[DFT (PBEsol)] CaMgSb (space group I4/mmm, tetragonal): a-axis length = 4.420 angstrom, unit cell dimension c = 16.01 angstrom, calculated density = 3.951 g/cc, mean nearest-neighbour distance = 3.103 angstrom
[r2SCAN meta-GGA] VTl2F4 (space group I4/mmm), -1% biaxial strain in the (110) plane: a-axis length = 4.140 angstrom, unit cell dimension c = 13.81 angstrom, calculated density = 7.516 g/cc, mean nearest-neighbour distance = 2.263 angstrom, smallest first-neighbour distance of vanadium = 2.066 angstrom, first-shell V bond distance (max.) = 2.070 angstrom
[r2SCAN meta-GGA] InAl₄As₄Sb (space group I-4m2, tetragonal): a-axis length = 4.144 angstrom, unit cell dimension c = 29.31 angstrom, calculated density = 4.250 g/cc, mean nearest-neighbour distance = 2.510 angstrom, smallest first-neighbour distance of indium = 2.621 angstrom, first-shell In bond distance (max.) = 2.621 angstrom
[r²SCAN+rVV10] Mn₂GeBr₆ (space group C2/m, monoclinic): a-axis length = 16.82 angstrom, unit-cell edge length b = 3.882 angstrom, unit cell dimension c = 7.761 angstrom, calculated density = 4.437 g/cc, mean nearest-neighbour distance = 2.697 angstrom, lattice angle β of the conventional cell = 102.2 °
[r2SCAN meta-GGA] Ta₂CoIrGe₂ (space group Pmc2₁, orthorhombic), (100) biaxial strain, ε = +2.4%: a-axis length = 3.689 angstrom, unit-cell edge length b = 7.451 angstrom, unit cell dimension c = 6.535 angstrom, calculated density = 14.02 g/cc, mean nearest-neighbour distance = 2.483 angstrom, smallest first-neighbour distance of tantalum = 2.669 angstrom
[r2SCAN meta-GGA] ScAg₅ (space group C2/m, monoclinic), (010) biaxial strain, ε = +2%: a-axis length = 9.527 angstrom, unit-cell edge length b = 3.906 angstrom, unit cell dimension c = 6.110 angstrom, calculated density = 8.967 g/cc, mean nearest-neighbour distance = 2.886 angstrom, smallest first-neighbour distance of silver = 2.872 angstrom
[HSE06 hybrid DFT] SrLa2Te2F4 (space group I4/mmm), +1% uniaxial strain along [001]: a-axis length = 4.221 angstrom, unit cell dimension c = 21.44 angstrom, calculated density = 6.056 g/cc, mean nearest-neighbour distance = 2.718 angstrom, smallest first-neighbour distance of lanthanum = 2.643 angstrom, first-shell La bond distance (max.) = 2.643 angstrom
[r2SCAN meta-GGA] ZnGa2SnN4 (space group Pm): a-axis length = 5.349 angstrom, unit-cell edge length b = 3.282 angstrom, unit cell dimension c = 5.660 angstrom, calculated density = 6.343 g/cc, mean nearest-neighbour distance = 1.961 angstrom, lattice angle β of the conventional cell = 90.02 °
[HSE06 hybrid DFT] SrZrO3 (space group Pnma): a-axis length = 5.826 angstrom, unit-cell edge length b = 8.191 angstrom, unit cell dimension c = 5.779 angstrom, calculated density = 5.463 g/cc, mean nearest-neighbour distance = 2.179 angstrom, smallest first-neighbour distance of oxygen = 2.094 angstrom [expt.: a = 5.811, b = 8.196, c = 5.791 Å (diffraction, on the paper's own axes), density 5.48 g/cm³]
[r2SCAN meta-GGA] PdAg2S (space group Cmcm): a-axis length = 8.043 angstrom, unit-cell edge length b = 5.811 angstrom, unit cell dimension c = 5.951 angstrom, calculated density = 8.458 g/cc, mean nearest-neighbour distance = 2.454 angstrom [expt.: a = 7.984, b = 5.926, c = 5.745 Å (powder X-ray diffraction, on the paper's own axes)]
[r²SCAN+D3(BJ)] TiPt2S2Se4 (space group P3m1), at 1.5 GPa: a-axis length = 3.610 angstrom, unit cell dimension c = 15.84 angstrom, calculated density = 7.595 g/cc, mean nearest-neighbour distance = 2.467 angstrom, smallest first-neighbour distance of selenium = 2.476 angstrom, first-shell Se bond distance (max.) = 2.582 angstrom
[HSE06 hybrid DFT] Pb2Cd2SSe3 (space group Cm), at 4.5 GPa: a-axis length = 13.46 angstrom, unit-cell edge length b = 4.071 angstrom, unit cell dimension c = 7.054 angstrom, calculated density = 7.929 g/cc, mean nearest-neighbour distance = 2.806 angstrom, smallest first-neighbour distance of sulfur = 2.727 angstrom
[r2SCAN meta-GGA] Cd₅S₄Se (space group R3m, rhombohedral): a-axis length = 4.195 angstrom, unit cell dimension c = 51.42 angstrom, calculated density = 4.891 g/cc, mean nearest-neighbour distance = 2.556 angstrom, smallest first-neighbour distance of sulfur = 2.543 angstrom, first-shell S bond distance (max.) = 2.558 angstrom
[r²SCAN+D3(BJ)] AgNCO (space group Cmcm, orthorhombic): a-axis length = 3.610 angstrom, unit-cell edge length b = 10.96 angstrom, unit cell dimension c = 5.842 angstrom, calculated density = 4.306 g/cc, mean nearest-neighbour distance = 1.437 angstrom, smallest first-neighbour distance of oxygen = 1.241 angstrom [expt.: a = 3.88, b = 10.752, c = 5.804 Å (crystal structure redetermination, on the paper's own axes), density 4.107 g/cm³ (orthorhombic, single crystal, X-ray density, X-ray diffraction)]
[HSE06 hybrid DFT] delafossite YCuO₂ (space group R-3m, rhombohedral), (10-10) biaxial strain, ε = +2.4%: a-axis length = 3.495 angstrom, unit cell dimension c = 17.53 angstrom, calculated density = 4.855 g/cc, mean nearest-neighbour distance = 1.961 angstrom, smallest first-neighbour distance of oxygen = 1.857 angstrom, first-shell O bond distance (max.) = 1.857 angstrom [expt.: unstrained YCuO2 (delafossite, R-3m): a = 3.533, c = 17.136 Å]
[r2SCAN meta-GGA] Tl₂NbO₃F (space group I4mm, tetragonal): a-axis length = 3.951 angstrom, unit cell dimension c = 15.19 angstrom, calculated density = 7.968 g/cc, mean nearest-neighbour distance = 2.215 angstrom, first-shell Nb bond distance (max.) = 2.226 angstrom
[r²SCAN+D3(BJ)] In₂TeSe (space group P3m1, trigonal): a-axis length = 4.176 angstrom, unit cell dimension c = 17.29 angstrom, calculated density = 5.548 g/cc, mean nearest-neighbour distance = 2.741 angstrom
[DFT (PBEsol)] KGdTe₄ (space group P4/nbm, tetragonal): a-axis length = 6.746 angstrom, unit cell dimension c = 8.772 angstrom, calculated density = 5.879 g/cc, mean nearest-neighbour distance = 3.007 angstrom [expt.: a = 6.843, c = 8.676 Å (diffraction)]
[r2SCAN meta-GGA] Sc₃UCo₆Ge₂ (space group P3m1, trigonal): a-axis length = 5.047 angstrom, unit cell dimension c = 7.566 angstrom, calculated density = 8.672 g/cc, mean nearest-neighbour distance = 2.502 angstrom, smallest first-neighbour distance of cobalt = 2.363 angstrom, first-shell Co bond distance (max.) = 2.946 angstrom
[HSE06 hybrid DFT] Si₄AsN₃O₂ (space group P1, triclinic), P1 ordering, 54% unlike pairs: a-axis length = 5.164 angstrom, unit-cell edge length b = 5.178 angstrom, unit cell dimension c = 5.611 angstrom, calculated density = 3.224 g/cc, mean nearest-neighbour distance = 1.729 angstrom
[r2SCAN meta-GGA] Ru₃ZnSn₂ (space group P4/mmm, tetragonal), under 9 GPa pressure: a-axis length = 3.118 angstrom, unit cell dimension c = 9.154 angstrom, calculated density = 11.31 g/cc, mean nearest-neighbour distance = 2.663 angstrom, mean bond length between the Sn site and its 8 nearest neighbours = 2.708 angstrom
[r2SCAN meta-GGA] HfZrIr6B (space group F-43m): a-axis length = 8.067 angstrom, calculated density = 18.14 g/cc, mean nearest-neighbour distance = 2.252 angstrom, smallest first-neighbour distance of hafnium = 2.853 angstrom, first-shell Hf bond distance (max.) = 2.853 angstrom
[r2SCAN meta-GGA] Ni3Sn (space group P63/mmc), at 4 GPa: a-axis length = 5.213 angstrom, unit cell dimension c = 4.183 angstrom, calculated density = 9.942 g/cc, mean nearest-neighbour distance = 2.525 angstrom, smallest first-neighbour distance of tin = 2.607 angstrom, first-shell Sn bond distance (max.) = 2.614 angstrom [expt.: Ni3Sn (LT, Mg3Cd type, P63/mmc) at ambient pressure: a = 5.293, c = 4.249 Å (powder, X-ray diffraction)]
[r2SCAN meta-GGA] Si₅GeC₄ (space group Imm2, orthorhombic), uniaxial strain ε = -2% along [100]: a-axis length = 3.095 angstrom, unit-cell edge length b = 16.52 angstrom, unit cell dimension c = 4.608 angstrom, calculated density = 3.680 g/cc, mean nearest-neighbour distance = 1.940 angstrom, smallest first-neighbour distance of carbon = 1.887 angstrom
[r2SCAN meta-GGA] Y₄Hf₂As₅P (space group Cm, monoclinic): a-axis length = 20.80 angstrom, unit-cell edge length b = 3.974 angstrom, unit cell dimension c = 6.884 angstrom, calculated density = 6.917 g/cc, mean nearest-neighbour distance = 2.776 angstrom, lattice angle β of the conventional cell = 109.3 °
[HSE06 hybrid DFT] AgPS (space group Pnma): a-axis length = 12.01 angstrom, unit-cell edge length b = 3.537 angstrom, unit cell dimension c = 5.912 angstrom, calculated density = 4.520 g/cc, mean nearest-neighbour distance = 2.186 angstrom, smallest first-neighbour distance of phosphorus = 2.058 angstrom
[DFT (PBEsol)] FeZn6 (space group Fm-3m), +1% biaxial strain in the (111) plane: a-axis length = 7.363 angstrom, calculated density = 7.459 g/cc, mean nearest-neighbour distance = 2.590 angstrom, smallest first-neighbour distance of zinc = 2.590 angstrom, first-shell Zn bond distance (max.) = 2.616 angstrom, strain perpendicular to the (111) plane = -0.553 %
[r2SCAN meta-GGA] V₇Ge (space group Pm-3, cubic): a-axis length = 4.740 angstrom, calculated density = 6.691 g/cc, mean nearest-neighbour distance = 2.398 angstrom
[rVV10] C₄₀H₂₄S₂ (space group P-1, triclinic), under 2 GPa pressure: a-axis length = 7.027 angstrom, unit-cell edge length b = 8.288 angstrom, unit cell dimension c = 11.59 angstrom, calculated density = 1.567 g/cc, mean nearest-neighbour distance = 1.181 angstrom, smallest first-neighbour distance of carbon = 1.084 angstrom [expt.: C40H24S2 (P-1): a = 7.505, b = 8.63, c = 11.651 Å (single crystal, 200 K, single-crystal X-ray diffraction, on the paper's own axes)]
[HSE06 hybrid DFT] Pb3STe2 (space group Immm), +3% biaxial strain in the (010) plane: a-axis length = 4.590 angstrom, unit-cell edge length b = 6.344 angstrom, unit cell dimension c = 13.85 angstrom, calculated density = 7.483 g/cc, mean nearest-neighbour distance = 3.137 angstrom, smallest first-neighbour distance of lead = 3.093 angstrom
[HSE06 hybrid DFT] YP₅ (space group P2₁/m, monoclinic), uniaxial strain ε = +3% along [100]: a-axis length = 5.092 angstrom, unit-cell edge length b = 9.326 angstrom, unit cell dimension c = 5.310 angstrom, calculated density = 3.283 g/cc, mean nearest-neighbour distance = 2.293 angstrom, smallest first-neighbour distance of phosphorus = 2.154 angstrom
[r2SCAN meta-GGA] Ni₃AlSn₂ (space group P4/mmm, tetragonal), under 2.5 GPa pressure: a-axis length = 3.000 angstrom, unit cell dimension c = 9.418 angstrom, calculated density = 8.631 g/cc, mean nearest-neighbour distance = 2.606 angstrom, mean bond length between the Sn site and its 8 nearest neighbours = 2.714 angstrom